First-principles data

| compound | space group | system | method | remark | result | measured |
|---|---|---|---|---|---|---|
| Mo2TaVC4 | R-3m | - | r²SCAN+SOC | - | E_f -0.27 eV/atom | - |
| ordered PbZr0.5Ti0.5O3 | Cm | biaxial ε∥ = -4.5%, (010) plane | HISS | without LO-TO splitting | highest phonon wavenumber at q = 0 (without LO–TO splitting) 861 cm-1 | - |
| InGa2PBi2 | P3m1 | - | HSE06 | doubtful: it includes the strain energy of another functional's geometry | E_f -0.04 eV/atom | - |
| 2H delafossite CuAlO2 | - | - | M11-L | - | theoretical Eg^dir 3.255 eV | - |
| wurtzite ZnTe | - | biaxial ε∥ = -2.4%, (10-10) plane | HSE06 | - | theoretical Eg^dir 2.220 eV | ZnTe (P63mc): band gap 2.3 eV (nanostructure, micro-photoluminescence of single nanowires at room temperature) |
| CsRb3AuBr3 | Amm2 | - | PET-OMat-S (machine-learned potential) | - | polycrystalline shear wave velocity 1.209 km s⁻¹; Debye characteristic temperature from elastic data 112.3 K | - |
| CsGaH4 | F-43m | - | vdW-DF-cx | - | theoretical E_gap 4.87 eV | - |
| Li2CaSiSe4 | I-4 | - | PBEsol | - | elastic modulus C33 39.69 GPa; elastic modulus C44 8.44 GPa; Poisson's ratio (Hill) 0.393; isotropic aggregate VP 3.547 km s⁻¹; polycrystalline shear wave velocity 1.488 km s⁻¹; Debye characteristic temperature from elastic data 170.2 K | - |
| Ag2CdI4 | I-42m | +1.2% biaxial strain in the (100) plane | PET-OMat-S (machine-learned potential) | without LO-TO splitting | highest phonon wavenumber at q = 0 (without LO–TO splitting) 132 cm-1 | - |
| Zr3Pd4As4 | I-42m | - | evGW@r²SCAN | - | theoretical E_gap 0.95 eV | - |
| BaSrPdAl | R3m | - | PBEsol | - | E_f -0.44 eV/atom | - |
| Al6P2AsSb3 | P3m1 | - | PET-OMAD-S (machine-learned potential) | - | E_f -0.26 eV/atom | - |
| B19 TiPt | Pmma | +1.5% uniaxial strain along [001] | HSE06 | - | lowest zone-centre optic mode frequency (negative when imaginary) 72.47 cm-1 | - |
| NiAu5 | Cmmm | - | SevenNet-l3i5 (machine-learned potential) | - | lowest zone-centre optic mode frequency (negative when imaginary) 49.23 cm-1 | - |
| Sr2SnPbSi | Pm | biaxial ε∥ = -1.2%, (010) plane | optB88-vdW | - | volume per atom 31.8 Å³/atom | - |
| LiPd2Sn | Fm-3m | - | PET-OMat-S (machine-learned potential) | - | volume per atom 16.0 Å³/atom | volume 15.36 Å³/atom (diffraction) |
| GaAlBAs3 | P3m1 | at 7.5 GPa | r2SCAN | - | (V − V0)/V0 -7.271 % | - |
| B3P2Sb | P-4m2 | - | PET-MAD-S 1.6+D3(BJ) (machine-learned potential) | - | E_f -0.14 eV/atom | - |
| MgCdZn2Te4 | Amm2 | - | r2SCAN | - | hole conductivity effective mass (directional harmonic mean) 0.281 mₑ | - |
| AuGeSb | P2_13 | - | PET-OMat-S (machine-learned potential) | - | volume per atom 22.9 Å³/atom | - |
| CdSiN2 | R-3m | - | TASK | - | density of states N(E) averaged over approximately EF ± 0.2 eV 0.098 states/eV per atom | - |
| La6LuScO2 | Fm-3m | biaxial ε∥ = -0.5%, (001) plane | HSE06 | - | lowest zone-centre optic mode frequency (negative when imaginary) 46.13 cm-1 | - |
| Y2MnCo2 | Immm | - | HSE06 | doubtful | E_f -0.14 eV/atom | - |
| Pt2CdCu | P4/mmm | - | PBEsol+SOC | - | E_f -0.19 eV/atom | - |